Computed values

PET-OMat-S (machine-learned potential) predicts that FeCoSi4 (R-3m) (at 15 GPa) has an atomic volume of 12.1 Å³/atom. DFT (PBEsol) gives PtNi₃GeSi₃ (Pm) (+2.4% uniaxial strain along [010]) an average DOS within approximately ±0.2 eV of the Fermi level of 0.293 states/eV per atom, an E_strain of 2.887 meV atom⁻¹ and a uniaxial stress (+ tensile, − compressive) of 3.125 GPa. As measured, Mg0.5Zn0.5O (alloy) has a band gap of 4.5 eV (film, metastable solid solution). PBE0 predicts that MgZnO2 (P3m1) has a calculated electronic band gap of 4.22 eV. WC gives a two-dimensional structure of PbBi₂Se₄ an EA of 5.10 eV. r2SCAN+rVV10 gives Pt₅SSe₆Te₃ (P3m1) (remark: doubtful: it includes the strain energy of another functional's geometry) a formation energy from the elements of -0.41 eV/atom. DFT (PBE) gives PbSbAsO₆ (P312) a formation energy from the elements of -1.35 eV/atom. DFT-LDA predicts that Cd₂SSe (Pm) (-1.5% uniaxial strain along [100]) has an electron effective mass of 0.07 m₀. When BiSI (Pnma) is measured, the volume is 29.62 Å³/atom (diffraction). PBE+D3(BJ) gives demicheleite-(I) (bismuth sulfide iodide) (Pnma) an atomic volume of 29.9 Å³/atom.